Computed values

Within MACE-MPA-0+D3(BJ) (machine-learned potential), BN (F-43m) is found to have a volume of 5.9 Å³/atom. In the lab, it shows a volume of 5.91 Å³/atom (diffraction). Zn4Te3Se (P-43m) was studied in PBE, where its volume equals 28.0 Å³/atom. Within PBE, InGaNSb(11-20) surface (P3m1) (3.9 Å slab) is found to have a theoretical band gap of 1.29 eV. Within PBEsol, SnSiO4(0 1 0) surface (Cmmm) (16.1 Å slab) is found to have a surface energy of 1.29 J/m2. Within LDA, neutral H in an interstitial position in GaAl2N3 (Cm) (vs. pure elements, 24 atoms/cell) (remark: doubtful: it includes the strain energy of another functional's geometry) is found to have a formation energy of 2.89 eV. Within LDA, a sheet of Al2SeS (R3m) (2 layers) is found to have a theoretical band gap of 1.60 eV. AgFeAs(0 0 1) surface (P4/nmm) (18.3 Å slab) was studied in r2SCAN (remark: doubtful), where its work function equals 3.47 eV. Within LDA, HfSi2GeO8 (P-1) is found to have a mean electron effective mass of 0.51 m_e. Mg2Cd2Se3S (Cm) was studied in PBEsol, where its density equals 4.292 g/cm³, its mean distance to the nearest neighbour equals 2.531 Å, its lattice constant a equals 15.46 Å, its lattice constant b equals 4.218 Å, its lattice constant c equals 7.300 Å and its β of the conventional cell equals 118.1 °. Within rev-vdW-DF2, a sheet of rhombohedral Bi2Te3 (R-3m) (2 layers) is found to have an ionization energy of 5.24 eV. When Bi2Te3 (R-3m) is measured, the ionisation energy is 5.3 eV (photoemission threshold). Within PBE+D3, C substituting for N (site 5 of 8) in Si3Ge3N8 (Pm) (6.25% C) is found to have a net spin moment of the cell of 1 μB and a largest spin moment on one atom of 0.849 μB. Substitutional Pb on the In site (site 3 of 3) in La2CoIn8 (P4/mmm) (Pb doping level: 12.5%) was studied in r2SCAN, where its density of states within about 0.4 eV of the Fermi level equals 0.500 states/eV per atom. Within r2SCAN, As substituting for S in Cu2S (Cmcm) (1 in 8) is found to have a substitution energy of 1.17 eV. Within RPBE, the (100) surface of HfSiS (P4/nmm) (7.0 Å film) (remark: doubtful: it includes the strain energy of another functional's geometry) is found to have a surface energy of 1.27 J/m2. Within HSE06, a nanosheet of SnSe2 (biaxial strain ε∥ = +0.5%) is found to have an ionization energy of 6.65 eV. Within r2SCAN, a neutral Al vacancy defect (site 1 of 2) in Ga2AlN3 (P3m1) (vs. pure elements, 36 atoms/cell) (remark: doubtful: it includes the strain energy of another functional's geometry) is found to have a formation energy of 9.02 eV. Within PBEsol, substitutional Cu on the Mg site in Mg3NH3 (Pm-3m) (site fraction 1/12) is found to have a lattice constant a of 4.165 Å, a mean distance from the doped site to its 6 nearest neighbours of 2.029 Å and a change in volume per atom of -1.729 %. Within LDA, the (110) surface of LiNi2Sn (Fm-3m) (10.6 Å film) is found to have a density of states within about 0.2 eV of the Fermi level of 0.658 states/eV per atom. Within PET-OMAD-S (machine-learned potential), a neutral Sn vacancy defect in HfSn3S8 (R-3m) (vs. pure elements, 24 atoms/cell) is found to have a formation energy of 2.65 eV. Within TPSS, a neutral In-on-Ga antisite in a sheet of InGaSe2 (vs. pure elements, 32 atoms/cell) (remark: doubtful: it includes the strain energy of another functional's geometry) is found to have a formation energy of 0.13 eV. Within PET-MAD-S 1.6 (machine-learned potential), a neutral N vacancy defect (site 3 of 3) in Zr3CN2 (P-1) (vs. pure elements, 24 atoms/cell) is found to have a formation energy of 3.49 eV. WC-type TaC (P-6m2) was studied in r2SCAN, where its density of states within about 0.4 eV of the Fermi level equals 0.717 states/eV per atom. Within PBEsol, a neutral Tl interstitial in TlAlPAs (P3m1) (36-atom cell, from the pure elements) (remark: doubtful) is found to have a formation energy of 2.06 eV. Ga3PAs2(0 1 0) surface (Imm2) (17.8 Å slab) was studied in r2SCAN, where its surface energy equals 0.73 J/m2.